| crystal | space group | system | method | remark | magnetic moment per atom [μ_B/atom] | measured |
|---|---|---|---|---|---|---|
| Ba2CoB2O6 | R-3m | - | r2SCAN+SOC | - | 0.27 | - |
| FGT | P6_3/mmc | - | hybrid DFT (HSE06) | - | 1.34 | saturation moment per atom = 0.7391 μB (2 K, vibrating-sample magnetometry) |
| NbVZr2Ti4As4 | Amm2 | - | HSEsol | - | 0.12 | - |
| CuCoP2O7 | C2 | P = 4 GPa | DFT (PBEsol) | doubtful | 0.36 | - |
| rock-salt uranium arsenide | - | - | DFT-LDA | - | 0.91 | - |
| SrMn3O4 | P4/mmm | on the lattice of SrCu3O4 | DFT (PBEsol) | doubtful | 1.26 | - |
| MnFe2Al3 | Cmmm | at 2 GPa | DFT-LDA | - | 0.49 | - |
| AgCoCl3 | Cmc2_1 | - | r2SCAN+D3(BJ) | - | 0.60 | - |
| KTiTe2 | R3m | - | DFT-LDA | - | 0.00 | - |
| Sc4RhCo2Hg | R-3m | - | DFT (PBEsol) | - | 0.06 | - |
| KTiF2Cl2 | P4/mmm | - | DFT (r2SCAN) | - | 0.17 | - |
| TlCrF6 | R-3 | -0.75% equibiaxial strain in (0001) | SOGGA11-X | - | 0.38 | - |
| KNp2Te6 | Immm | - | hybrid DFT (HSE06) | doubtful: the k-points may have missed a band edge, or a crossing of bands | 0.78 | - |
| CoPd5 | Cmmm | P = 7.5 GPa | DFT (r2SCAN) | doubtful: the run may have ended in a false, metastable or unconverged electronic or spin state | 0.67 | - |
| TiRuFe2 | P4/mmm | - | DFT (PBEsol) | not the ground state | 0.95 | - |
| ErAuAg | I4mm | - | PBEsol+SOC | - | 0.80 | - |
| triuranium octoxide | Cmcm | - | hybrid DFT (HSE06) | - | 0.18 | - |
| Na2MnSnSe4 | I-4 | under uniaxial strain of +2.4% in the [001] direction | DFT (r2SCAN) | - | 0.00 | - |
| PtCoGeSi | P4mm | at the lattice parameters of PtTiGeSi | DFT (PBEsol) | - | 0.02 | - |
| UFe4Si4 | I4/m | +1.2% equibiaxial strain in (001) | HISS | not the ground state | 0.25 | - |
| LaNiBC | P4_1 | - | DFT (PBE) | - | 0.00 | - |
| Co6Ag | C2/m | - | DFT (PBEsol) | - | 1.40 | - |
| TaMnIrRh | I-4m2 | - | TM | - | 0.00 | - |
| NbCo2Si | Fm-3m | - | DFT (r2SCAN) | - | 0.73 | - |